First-principles data

r2SCAN+rVV10 predicts that Li5AsO in C2/m has a net magnetic moment μ of 0.0 μB per atom.
r2SCAN+rVV10 predicts that Sn2O in C2, monoclinic has a net magnetic moment μ of 0.0 μB per atom.
DFT (r2SCAN) predicts that C14 Be2Fe in P63/mmc, hexagonal has a net magnetic moment μ of 0.7 μB per atom. Experiment gives it a saturation moment per atom of 0.6467 μB (5 K, magnetization).
DFT (r2SCAN) predicts that CsTe3I in C2/m, monoclinic has a net magnetic moment μ of 0.0 μB per atom.
DFT (r2SCAN) gives CdK4AsP in Cm, monoclinic a net magnetic moment μ of 0.0 μB per atom.
hybrid DFT (HSE06) gives Mn2SiO6 in Pnnm, orthorhombic a net magnetic moment μ of 0.0 μB per atom.
r2SCAN+U+rVV10 predicts that ZrV2O6 in Pbca has a net magnetic moment μ of 0.0 μB per atom.
DFT (r2SCAN) gives BiBaSbSe2 in P21/m, monoclinic a net magnetic moment μ of 0.0 μB per atom.
DFT (r2SCAN) gives BiAuW5 in R3m, rhombohedral a net magnetic moment μ of 0.0 μB per atom.
DFT (r2SCAN) gives Sn2V in Fddd, orthorhombic a net magnetic moment μ of 0.0 μB per atom.
DFT (r2SCAN) predicts that Be2Cu4PdCo3 in P4/mmm, tetragonal has a net magnetic moment μ of 0.0 μB per atom.
r2SCAN+U+rVV10 gives FeRhO2(SO4) in P-1 (remark: the magnetic order is undecided) a net magnetic moment μ of 0.0 μB per atom.